Within r2SCAN+rVV10, Ge3Si6C (Cm) (+3% uniaxial strain along [001]) is found to have a mean atomic volume of 19.1 Å³ per atom.

Within DFT-PBEsol, ScAlCO (P6_3mc) (+0.8% uniaxial strain along [1-100]) is found to have a mean atomic volume of 11.6 Å³ per atom. When unstrained ScAlCO (R-3m) is measured, the volume is 11.55 Å³/atom (293 K, diffraction).

NbCuNi6 (Cmmm) was studied in DFT-HSE06, where its mean atomic volume equals 11.4 Å³ per atom.

Within r2SCAN+D3(BJ), GaBNAs (P-6m2) (at 0.5 GPa) is found to have a mean atomic volume of 15.8 Å³ per atom.

Within OFR2, Y2Rh3Si (R-3m) is found to have a mean atomic volume of 16.9 Å³ per atom.

Ca6Pd2SbAu3 (Immm) was studied in r2SCAN+D3(BJ), where its mean atomic volume equals 23.1 Å³ per atom.

Within BEEF-vdW, V4NiZn (P4/mmm) is found to have a mean atomic volume of 13.1 Å³ per atom.

FeCoSn3Si (C2) was studied in DFT-PBEsol, where its mean atomic volume equals 16.4 Å³ per atom.

Sr2CN2F2 (P-3m1) was studied in DFT-PBEsol, where its mean atomic volume equals 16.5 Å³ per atom.

Zr2SSe2Te (Pm) was studied in BEEF-vdW, where its mean atomic volume equals 28.5 Å³ per atom.

Within DFT-HSE06, orthorhombic tridymite (SiO2) (C2221) (+1% biaxial strain in the (100) plane) is found to have a mean atomic volume of 15.9 Å³ per atom. Measurements on unstrained SiO2 (C2221) find a volume of 15.08 Å³/atom (diffraction).

RbCoF6 (R-3m) was studied in DFT-HSE06, where its mean atomic volume equals 16.0 Å³ per atom.

Within DFT-PBEsol, Cu3PdNi4 (R-3m) is found to have a mean atomic volume of 11.3 Å³ per atom.

Within DFT-r2SCAN, CsRbMg2P2 (P4mm) is found to have a mean atomic volume of 28.1 Å³ per atom.

Within DFT-HSE06, La2Cu (Pnnm) (remark: doubtful: it relaxed to a cell whose proportions differ from the given one's by over 8%) is found to have a mean atomic volume of 33.4 Å³ per atom.

Within DFT-PBEsol, Ga5As4Sb (I-4m2) is found to have a mean atomic volume of 23.8 Å³ per atom.